Simulation summary

r²SCAN predicts that Cr2Mo3N6 (space group Cm) has a maximum atomic magnetic moment μ<sub>max</sub> of 2.29 μ_B, a magnetisation μ<sub>0M</sub> of 0.00 T and an energy by which FM order is favored over the best competing order of -94 meV per magnetic atom.
r²SCAN gives V6Fe3B (space group Cmcm) a maximum atomic magnetic moment μ<sub>max</sub> of 2.60 μ_B, a magnetisation μ<sub>0M</sub> of 0.07 T and a magnitude of the spin polarization at the Fermi level of 11 %.
r²SCAN gives cubic manganese gallium nitride (space group Pm-3m) a maximum atomic magnetic moment μ<sub>max</sub> of 3.14 μ_B, a magnetisation μ<sub>0M</sub> of 0.64 T, a magnitude of the spin polarization at the Fermi level of 14 % and an energy by which FM order is favored over the best competing order of -108 meV per magnetic atom. Measurements on it find an ordered moment of 2.34 μB (cubic, for Mn, 4.2 K).
r²SCAN gives orthorhombic CdFeO<sub>3</sub> (space group Pnma) (remark: the magnetic order is undecided) a maximum atomic magnetic moment μ<sub>max</sub> of 3.19 μ_B, a magnetisation μ<sub>0M</sub> of 0.00 T, a magnitude of the spin polarization at the Fermi level of 0.00 % and an energy by which FM order is favored over the best competing order of -1 meV per magnetic atom.
r2SCAN+rVV10 predicts that orthorhombic CoMn<sub>2</sub>S<sub>3</sub> (space group Pmmn) has a maximum atomic magnetic moment μ<sub>max</sub> of 4.10 μ_B, a magnetisation μ<sub>0M</sub> of 0.00 T and a magnitude of the spin polarization at the Fermi level of 0.00 %.
r2SCAN+U gives tetragonal dicalcium manganate (space group I4<sub>1</sub>/acd) a maximum atomic magnetic moment μ<sub>max</sub> of 2.50 μ_B, a magnetisation μ<sub>0M</sub> of 0.00 T and an energy by which FM order is favored over the best competing order of -34 meV per magnetic atom. Experiment gives it an ordered moment of 2.6 μB (for Mn, 1.5 K, neutron powder diffraction).
HSE06+D3 gives triclinic CoTa<sub>2</sub>O<sub>7</sub> (space group P-1) a maximum atomic magnetic moment μ<sub>max</sub> of 2.63 μ_B and a magnetisation μ<sub>0M</sub> of 0.00 T.
r²SCAN predicts that Li2Y2FeS5 (space group Cm) (remark: the magnetic order is undecided) has a maximum atomic magnetic moment μ<sub>max</sub> of 3.25 μ_B.
r2SCAN+rVV10 gives Y2NiSnSe6 (space group P21/m) a maximum atomic magnetic moment μ<sub>max</sub> of 1.37 μ_B, a magnetisation μ<sub>0M</sub> of 0.00 T and an energy by which FM order is favored over the best competing order of -42 meV per magnetic atom.
r²SCAN gives FeNi2Au (space group Cmcm) (remark: the magnetic order is undecided) a maximum atomic magnetic moment μ<sub>max</sub> of 3.19 μ_B, a magnetisation μ<sub>0M</sub> of 1.02 T and a magnitude of the spin polarization at the Fermi level of 47 %.
r²SCAN gives BaCu4N2 (space group P-1) a maximum atomic magnetic moment μ<sub>max</sub> of 0.22 μ_B, a magnetisation μ<sub>0M</sub> of 0.00 T, a magnitude of the spin polarization at the Fermi level of 0.00 % and an energy by which FM order is favored over the best competing order of -35 meV per magnetic atom.
r2SCAN+U gives trigonal cupric oxide (space group P3<sub>1</sub>21) a maximum atomic magnetic moment μ<sub>max</sub> of 0.64 μ_B, a magnetisation μ<sub>0M</sub> of 0.00 T and an energy by which FM order is favored over the best competing order of -46.4 meV per magnetic atom. In the lab, CuO (C2/c) shows an ordered moment of 0.65 μB (for Cu).
r2SCAN+rVV10 predicts that monoclinic LaRuF<sub>7</sub> (space group P2<sub>1</sub>/c) (remark: the magnetic order is undecided) has a maximum atomic magnetic moment μ<sub>max</sub> of 1.15 μ_B, a magnetisation μ<sub>0M</sub> of 0.00 T and an energy by which FM order is favored over the best competing order of 0.0 meV per magnetic atom.
r2SCAN+rVV10 gives NiCO3·5H2O (space group P-1) a maximum atomic magnetic moment μ<sub>max</sub> of 1.69 μ_B, a magnetisation μ<sub>0M</sub> of 0.00 T and an energy by which FM order is favored over the best competing order of -1 meV per magnetic atom.
r²SCAN predicts that orthorhombic Ca<sub>2</sub>RuO<sub>5</sub> (space group P2<sub>1</sub>2<sub>1</sub>2<sub>1</sub>) has a maximum atomic magnetic moment μ<sub>max</sub> of 0.91 μ_B, a magnetisation μ<sub>0M</sub> of 0.00 T and an energy by which FM order is favored over the best competing order of -5 meV per magnetic atom.
r²SCAN predicts that tetragonal Ca<sub>3</sub>TiRh<sub>4</sub>Sn<sub>12</sub> (space group P4<sub>2</sub>/mcm) (remark: the magnetic order is undecided) has a maximum atomic magnetic moment μ<sub>max</sub> of 0.81 μ_B, a magnetisation μ<sub>0M</sub> of 0.00 T and a magnitude of the spin polarization at the Fermi level of 0.00 %.